{"formula": "hexagonal Mg1 S1", "sg": "No. 186", "xc": "MACE-MPA-0+D3(BJ) (machine-learned potential)", "volume [Å³ per atom]": 22.4, "lab value": "Mg1 S1 (Fm-3m): volume = 17.61 Å³/atom (diffraction)"}
{"formula": "orthorhombic Ag6 Cu6 Sb1 Sn3", "sg": "No. 25", "case": "biaxially strained by -1.5% in the (001) plane", "xc": "MACE-MPA-0 (machine-learned potential)", "volume [Å³ per atom]": 17.1}